| crystal | symmetry | system | theory | remark | result | experimental value |
|---|---|---|---|---|---|---|
| YSc2N3 | No. 71 | (010)-oriented surface, thickness t = 7.0 Å | DFT (PBE) | - | surface energy σ 1.06 J/m2 | - |
| WC-type TaC | - | (11-20)-oriented surface, thickness t = 7.6 Å | PET-MAD-S 1.6 (machine-learned potential) | - | surface energy σ 2.83 J/m2 | TaC (phase not stated): mean surface energy 1.29 J/m² (1373 K) |
| CdHg5Zn2S4Se4 | No. 38 | - | PET-OMAD-S (machine-learned potential) | - | GH 17.01 GPa; Hill Young's modulus EH 46.43 GPa; highest Gamma-point phonon wavenumber of the calculated cell 276.5 1/cm; mixing enthalpy with respect to Pmm2 Cd3ZnS2Se2 and Pmm2 Hg3ZnS2Se2 1.037 meV per atom; Poisson's ratio (Voigt–Reuss–Hill average) 0.364; polycrystalline longitudinal sound velocity 3.385 km/s | - |
| ordered GaP0.4As0.6 | No. 160 | (11-20)-oriented surface, thickness t = 7.9 Å | DFT (PBEsol) | - | ionisation energy 5.11 eV | - |
| PtTe2 | No. 164 | (10-10)-oriented surface, thickness t = 7.0 Å | PBE+D3(BJ)-ATM | - | average DOS within approximately ±0.2 eV of the Fermi level 0.202 states/eV per atom | - |
| wurtzite GaN | P63mc | (10-10) surface, 11.0 Å film | r2SCAN meta-GGA | - | E_vac − E_CBM 3.90 eV | electron affinity 4.06 eV ((10-10) face, scanning tunnelling spectroscopy in vacuum) |
| NbWMo | Cmcm | (001) surface, 9.1 Å film | DFT (PBE) | - | E_vac − EF 4.49 eV | - |
| Mo6C5 | No. 12 | (110)-oriented surface, thickness t = 4.4 Å | DFT (PBE) | - | average DOS within approximately ±0.2 eV of the Fermi level 0.816 states/eV per atom | - |
| KTaO3 | P4/mmm | Cl substituting for O (site 1 of 2), under -1% of biaxial strain in the (001) plane, 1 in 18 | DFT (PBE) | - | a 3.988 Å; unit cell dimension c 4.152 Å; average distance from the dopant site to its 2 nearest neighbors 2.299 Å; relative change in volume per atom 2.680 % | - |
| HfSSe | No. 11 | atomically thin sheet, layer count 1 | r²SCAN+D3(BJ) | - | ionisation energy 6.18 eV | - |
| NaO2 | - | (010)-oriented slab, approximately 8 Å thick, with C on the outermost O sites | DFT (PBEsol) | - | mean nearest-neighbour distance 1.579 Å; thickness between the outermost atoms 6.580 Å; substituent–host NN distance in the slab 1.182 Å | - |
| Li6AgZn | No. 166 | Li_{i}^{×} center, 32-atom cell, μi = μi(pure element) | PW91 | doubtful: it includes the strain energy of another functional's geometry | defect formation enthalpy ΔHf 0.97 eV | - |
| CdSnS3 | R-3 | Tl substituting for Cd, 1 in 6 | PBEsol+D3(BJ) | doubtful: it includes the strain energy of another functional's geometry | substitution energy E_sub 1.16 eV | - |
| cubic GaP | - | (110)-oriented surface, thickness t = 15.6 Å | r2SCAN meta-GGA | - | E_vac − E_CBM 4.14 eV | electron affinity 3.45 eV (single crystal, (110) face, cleaved surface, approximate preliminary value, photoemission) |
| CoAuSi4 | C2/m | neutral Au vacancy, under -0.8% of biaxial strain in the (10-10) plane (on the ordered crystal's own axes), 24-atom cell, from the pure elements | DFT (PBE) | - | defect formation enthalpy ΔHf 0.58 eV | - |
| β-NiAl | - | (110)-oriented surface, thickness t = 22.3 Å | DFT-LDA | - | E_vac − EF 4.86 eV | work function 4.81 eV (CsCl structure (B2), (110) face, photoemission low-energy cutoff) |